Computed values

Compound; Space group; System; Functional; Remark; Result; expt.
Al3LaC3; P63/mmc; at 9 gigapascals; rev-vdW-DF2; -; theoretical band gap 0.0 eV; -
TaScO4; Pc; (010) biaxial strain, ε = +1%; SevenNet-0 (machine-learned potential); -; "E_strain 1.148 meV atom⁻¹; average in-plane stress (tensile positive) 1.548 GPa"; -
Cr3FeSi4; R3; -; DFT-PBE; -; formation energy from the elements -0.3 eV/atom; -
Ta2CrSi6; C222; -; WC; -; density of states within about 0.2 eV of the Fermi energy 0.400 states/eV per atom; -
ScBiSTe2; R3m; -; PBE+D3(BJ); -; formation energy from the elements -0.9 eV/atom; -
B-Nb2O5; C2/c; -0.8% [010] uniaxial strain; DFT-PBE; -; hole eff. mass (directional harmonic avg.) 3.768 m0; -
HfSe2; -; sheet, +2.4% uniaxial strain in its plane, at right angles to a shortest lattice vector, other dimensions held; DFT-PBEsol; -; theoretical smallest direct gap 1.255 eV; -
Hg3Se2Te; P3m1; -; PET-OMat-S (machine-learned potential); -; K_0 37 GPa; -
Zn4CdS5; R3m; (0001) biaxial strain, ε = -1.2%; DFT-PBEsol; -; out-of-plane strain ε_⊥ for the (0001) orientation 0.817 %; -
IrRu; R-3m; -; DFT-PBEsol; -; volume per atom 14 Å3/atom; -
GaInAl2O6; R3; at 4 gigapascals; LAK; doubtful: the cell isn't fully relaxed; volume per atom 10 Å3/atom; -
TiZrCN; P4/mmm; -; DFT (LDA); -; lowest Γ-point phonon frequency excluding acoustic modes (imaginary reported as negative) 243.1 cm-1; -
InCuAuAg; P3m1; -; PET-MAD-S 1.6 (machine-learned potential); -; formation energy from the elements 0.1 eV/atom; -
FeCo; Pm-3m; -1% [111] uniaxial strain; DFT-PBEsol; -; volume per atom 11 Å3/atom; unstrained FeCo (Pm-3m): volume = 11.66 Å³/atom (diffraction)
MoNbN2; P63/mmc; (0001) biaxial strain, ε = +1.5%; RPBE; -; density of states within about 0.2 eV of the Fermi energy 0.356 states/eV per atom; -
CuNaO; I4/mmm; -; HSE06+D3(BJ); -; theoretical smallest direct gap 2.840 eV; -
AlGaBN3; P3m1; at 8 gigapascals; DFT-PBE; -; relative volume change -3.460 %; -
MoWO6; P21/m; -2% [001] uniaxial strain; rev-vdW-DF2; -; m_e* 0.53 m0; -
Hf2Ta; P-3m1; at 1 GPa; DFT-PBEsol; -; density of states within about 0.2 eV of the Fermi energy 1.362 states/eV per atom; -
NaTl-type AlLi; -; uniaxially strained by +3% along [001], zero transverse strain; DFT-PBE; -; theoretical band gap 0.0 eV; unstrained AlLi (NaTl type, Fd-3m): band gap = 0 eV (metallic, no gap)
InScN2; P3m1; -; DFT-PBE; -; "shear modulus (VRH average) 47.91 GPa; Hill-averaged Young's modulus 128.0 GPa; single-crystal elastic constant C11 211.3 GPa; single-crystal elastic constant C12 109.9 GPa; single-crystal elastic constant C13 93.97 GPa"; -
CoCuAl; I4mm; -; DFT-PBEsol; -; "Fermi velocity averaged over the Fermi surface 3.997 10⁵ m/s; shear modulus (VRH average) 80.07 GPa; Hill-averaged Young's modulus 208.2 GPa; single-crystal elastic constant C11 237.9 GPa; single-crystal elastic constant C12 138.8 GPa; single-crystal elastic constant C13 151.7 GPa"; -
CoMo; Pm-3m; on the lattice of WMo; DFT-PBE; -; "density of states within about 0.2 eV of the Fermi energy 1.242 states/eV per atom; spin polarization near the Fermi level 0.91 %; maximum local spin moment 1.713 μB"; -
CdMgC12; P6/mmm; -; PET-OMAD-S (machine-learned potential); -; volume per atom 13 Å3/atom; -